Calculated properties

PET-OMat-S+D3(BJ) (machine-learned potential) run on C14H8O2 in P21/c, at 0.5 GPa (remark: doubtful: it relaxed to a cell whose proportions differ from the given one's by over 8%) finished: average volume per atom = 9.1 A^3/atom [expt.: C14H8O2 (P21/c) at ambient pressure: volume = 10.00 Å³/atom (296 K, diffraction)]
r²SCAN run on MgRuCo2C (magnesium ruthenium cobalt carbide) in P4/mmm, +1.5% biaxial strain in the (001) plane (remark: doubtful: the run may have ended in a false, metastable or unconverged electronic or spin state) finished: average volume per atom = 11.9 A^3/atom
PBEsol run on Ga4Al2As3Bi3 in P3m1 finished: average volume per atom = 27.1 A^3/atom
PBEsol run on MoCu3S4 in P-42m finished: average volume per atom = 18.2 A^3/atom
optPBE-vdW run on PtPdAgIn in Pmmm finished: average volume per atom = 17.3 A^3/atom
r²SCAN run on CsRbIn2Br4 in C2, C2 order with 67% unlike pairs finished: average volume per atom = 40.4 A^3/atom
HSE06 run on LiNbO2 (lithium niobium oxide) in P63/mmc, -1.2% uniaxial strain along [11-20] finished: average volume per atom = 9.3 A^3/atom [expt.: unstrained LiNbO2 (P63/mmc): volume = 9.66 Å³/atom (diffraction)]
BEEF-vdW run on In6GaAs6Sb in R3m, +3.6% biaxial strain in the (0001) plane finished: average volume per atom = 32.0 A^3/atom
SOGGA run on InAl5As4Sb2 in P3m1 finished: average volume per atom = 25.5 A^3/atom
r²SCAN run on Zr4N5 in I4/m, -0.8% biaxial strain in the (001) plane finished: average volume per atom = 12.9 A^3/atom
SG4 run on Cu4In4Se7S in Imm2 finished: average volume per atom = 23.6 A^3/atom
HSE06 run on Ir-Cu compound IrCu11 in C2/m finished: average volume per atom = 12.2 A^3/atom